Simulation summary

CaRhZn2 intermetallic in Cmcm
functional: r²SCAN
lattice parameter along the a axis: 4.159 Å
unit-cell parameter b: 10.24 Å
cell length c: 7.040 Å
calculated density: 6.064 g/cm³
nearest-neighbor distance averaged over all atoms: 2.630 Å
average distance between Rh and its 9 nearest neighbours: 2.698 Å

lanthanum gallium chloride (La3Ga4Cl) in I4/mcm, gallium-site aluminum (Al_Ga), 1 in 16
functional: r²SCAN
lattice parameter along the a axis: 8.204 Å
cell length c: 11.44 Å
⟨d_NN⟩ (dopant site, 3-fold coordination): 2.640 Å
change in cell volume per atom: 0.258 %

yttrium gallium telluride (Y6GaTe5) in C2/m
functional: r²SCAN
lattice parameter along the a axis: 7.551 Å
unit-cell parameter b: 13.01 Å
cell length c: 7.528 Å
calculated density: 5.911 g/cm³
nearest-neighbor distance averaged over all atoms: 2.948 Å
β (conventional cell): 109.5 deg

Al1 As2 Ga5 Sb4 in Pmm2, antimony-site tin (Sn_Sb) (site 4 of 4), 1 in 8
functional: r²SCAN
lattice parameter along the a axis: 4.227 Å
unit-cell parameter b: 4.193 Å
cell length c: 18.17 Å
⟨d_NN⟩ (dopant site, 4-fold coordination): 2.636 Å
change in cell volume per atom: 0.008 %

hafnium titanium selenide (HfTi2Se6) in P-31c
functional: r2SCAN+D3(BJ)
lattice parameter along the a axis: 6.260 Å
cell length c: 12.16 Å
calculated density: 6.020 g/cm³
nearest-neighbor distance averaged over all atoms: 2.571 Å
average distance between Se and its 3 nearest neighbours: 2.588 Å

hafnium vanadium sulfide (HfVS4) in P-3m1
functional: r2SCAN+D3(BJ)
lattice parameter along the a axis: 3.474 Å
cell length c: 22.77 Å

pyrochlore Ca2Ru2O7
functional: r²SCAN
remark: doubtful: the cells may be in different spin or electronic states, so their differences needn't come from the stated change
lattice parameter along the a axis: 10.16 Å
experimental value: a = 10.197 Å (cubic pyrochlore, single crystal, 300 K, single-crystal X-ray diffraction)

YGa3 intermetallic in Pm-3m, yttrium-site calcium (Ca_Y), 1 in 8
functional: r²SCAN
lattice parameter along the a axis: 4.249 Å
⟨d_NN⟩ (dopant site, 12-fold coordination): 2.998 Å
change in cell volume per atom: 0.218 %

MnCo5Ga4 intermetallic in P4/mmm
functional: r²SCAN
remark: doubtful
lattice parameter along the a axis: 2.885 Å
cell length c: 14.04 Å
calculated density: 8.926 g/cm³
nearest-neighbor distance averaged over all atoms: 2.462 Å
minimum distance between any two atoms: 2.448 Å

Nb5Si3 in P63/mcm, Mn substituting for Nb (8-fold site), 1 in 20
functional: r²SCAN
lattice parameter along the a axis: 7.534 Å
cell length c: 5.222 Å
⟨d_NN⟩ (dopant site, 8-fold coordination): 2.602 Å
change in cell volume per atom: -1.163 %

N2 Si1 in Pa-3, silicon-site zinc (Zn_Si), 1 in 16
functional: HSE06
lattice parameter along the a axis: 4.442 Å
⟨d_NN⟩ (dopant site, 6-fold coordination): 2.001 Å
change in cell volume per atom: 1.461 %

thorium indium lead telluride (ThIn2PbTe4) in P2/m, tellurium-site antimony (Sb_Te) (next to 3 In, 2 Pb and 1 Th), 1 in 16
functional: r²SCAN
lattice parameter along the a axis: 7.984 Å
unit-cell parameter b: 4.561 Å
cell length c: 8.260 Å
⟨d_NN⟩ (dopant site, 6-fold coordination): 3.167 Å
change in cell volume per atom: -1.692 %

WP in P-6m2
functional: r²SCAN
lattice parameter along the a axis: 3.236 Å
cell length c: 3.193 Å
calculated density: 12.32 g/cm³
nearest-neighbor distance averaged over all atoms: 2.457 Å
average distance between P and its 6 nearest neighbours: 2.457 Å
experimental value: WP (MnP-type, Pnma): density = 12.3 g/cm³

titanium iridium oxide (TiIrO4) in Pmn21
functional: r²SCAN
lattice parameter along the a axis: 3.066 Å
unit-cell parameter b: 9.126 Å
cell length c: 4.531 Å
calculated density: 7.967 g/cm³
nearest-neighbor distance averaged over all atoms: 1.961 Å
minimum distance between any two atoms: 1.949 Å

yttrium chromium carbide (Y2Cr2C3) in C2/m, carbon-site boron (B_C) (3-fold site), 1 in 12
functional: r²SCAN
lattice parameter along the a axis: 10.38 Å
unit-cell parameter b: 3.414 Å
cell length c: 5.550 Å
⟨d_NN⟩ (dopant site, 3-fold coordination): 2.013 Å
change in cell volume per atom: 1.094 %

barium ruthenium nickel oxide (Ba3Ru2NiO9) in P-3m1, ruthenium-site iron (Fe_Ru), 1 in 4
functional: r²SCAN
remark: not the ground state
lattice parameter along the a axis: 5.645 Å
cell length c: 6.923 Å
⟨d_NN⟩ (dopant site, 6-fold coordination): 1.921 Å
change in cell volume per atom: -1.738 %